DFT-LDA predicts that NiPtTi$_2$Si$_4$ (space group Pm, #6) (-1% biaxial strain in the (001) plane) has a density of states N(E) averaged over approximately E$_F$ ± 0.2 eV of 0.345 states/eV per atom, a strain energy of 2.113 meV/atom and a mean in-plane normal stress in the tension-positive convention of -2.185 GPa.
r2SCAN meta-GGA predicts that double perovskite ReSr$_2$LiO$_6$ (space group Fm$\bar{3}$m, #225) (+3% uniaxial strain along [111], other dimensions held) has a calculated E$_g$ (direct) of 2.203 eV.
In experiments on FeLaO3 (orthorhombic perovskite, Pnma) at ambient pressure, the saturation moment per atom is 0.0088 μB (single crystal, in a saturating field, weak ferromagnetic moment of canted antiferromagnet). DFT (PBE) gives rhombohedral FeLaO$_3$ (at 2 GPa) a magnetic moment of 0.0 μ_B/atom.
PW91 gives ordered Si$_{0.5}$Ge$_{0.5}$ (space group Pmna, #53) (+3% shear strain between [100] and [010]) a lowest q = 0 optical phonon frequency ν$_{opt}$ (minus sign if imaginary) of 71.94 cm-1.
DFT (PBEsol) predicts that SnPbTe$_2$ (space group R$\bar{3}$m, #166) has a cell volume per atom of 32 Å^3/atom.
DFT (PBE) predicts that GaAuTe$_2$ (space group R$\bar{3}$m, #166) has a density of 8.706 g/cm3, an average nearest-neighbour interatomic distance of 2.916 Å, a lattice constant a of 4.143 Å, a unit cell dimension c of 20.09 Å and an avg. NN distance at the Au site (6 neighbors) of 2.912 Å.
DFT (PBEsol) predicts that FeNiB (space group Ima2) (+2.4% uniaxial strain along [010]) has a cell volume per atom of 9 Å^3/atom.
DFT (PBE) gives Al$_6$NbTa$_2$ (space group C222, #21) a density of states N(E) averaged over approximately E$_F$ ± 0.2 eV of 0.721 states/eV per atom.
r2SCAN meta-GGA predicts that Ga$_2$Zn$_2$CdO$_6$ (space group R3m, #160) has a hole conductivity effective mass (directional harmonic mean) of 0.995 m0.
r2SCAN meta-GGA gives ReLiO$_4$ (space group Fd$\bar{3}$m, #227) a lowest q = 0 optical phonon frequency ν$_{opt}$ (minus sign if imaginary) of 77.93 cm-1.
DFT (PBE) gives Ga$_3$CuCo (space group P3m1, #156) a ΔE$_f$ of -0.2 eV/atom.
PET-OMAD-S (machine-learned potential) gives Ge2SeTe (space group R-3m) a ΔE$_f$ of -0.2 eV/atom.
rSCAN predicts that ordered GaAs$_{0.5}$P$_{0.5}$ (space group Cm, #8) (+2% uniaxial strain along [001]) has an average electron effective mass of 0.09 m0.
MACE-MPA-0+D3(BJ) (machine-learned potential) predicts that ordered Sn$_{0.25}$Si$_{0.75}$O$_2$ (space group R3m, #160) has a ΔE$_f$ of -2.5 eV/atom.
PET-OMat-S (machine-learned potential) predicts that LiBi (space group P4/mmm) has a cell volume per atom of 24 Å^3/atom.
PBE0@PBE predicts that an ultrathin sheet of ZnSnS$_2$ has a calculated E$_g$ (direct) of 3.557 eV.
DFT (PBEsol) gives GeTi$_3$O$_8$ (space group Cmmm, #65) a density of 4.698 g/cm3, an average nearest-neighbour interatomic distance of 1.921 Å, a lattice constant a of 6.434 Å, a cell length b of 6.443 Å, a unit cell dimension c of 5.870 Å and an avg. NN distance at the Ti site (6 neighbors) of 1.954 Å.
DFT (PBE) gives MoReO$_6$ (space group P4mm, #99) a cell volume per atom of 14 Å^3/atom.
MACE-MPA-0 (machine-learned potential) predicts that Li6HgO4 (space group P42/nmc) has a lowest q = 0 optical phonon frequency ν$_{opt}$ (minus sign if imaginary) of -68.02 cm-1.
In experiments on unstrained SiO2 (phase not stated), the band gap is 9.0 eV (300 K). DFT (PBE) gives SiO$_2$ (space group Cc, #9) (+3% uniaxial strain along [010], other dimensions held) a calculated band gap of 5.4 eV.
PET-MAD-S 1.6 (machine-learned potential) gives Ti3P2S3 (space group P-62m) (-0.5% biaxial strain in the (0001) plane) a cell volume per atom of 17 Å^3/atom.
In experiments on GeS (Pnma), the volume is 20.54 Å³/atom (diffraction). rVV10 predicts that GeS (space group Ibam, #72) has a cell volume per atom of 23 Å^3/atom.
GFN1-xTB (tight binding) gives HfSi$_5$N$_8$ (space group Pm, #6) a lowest q = 0 optical phonon frequency ν$_{opt}$ (minus sign if imaginary) of 51.61 cm-1.
DFT (PBE) gives AuSbSe$_2$ (space group C2/m, #12) a density of 8.288 g/cm3, an average nearest-neighbour interatomic distance of 2.778 Å, a lattice constant a of 7.238 Å, a cell length b of 4.068 Å, a unit cell dimension c of 7.081 Å and a ∠(a, c) of the conventional cell of 113.6 degrees.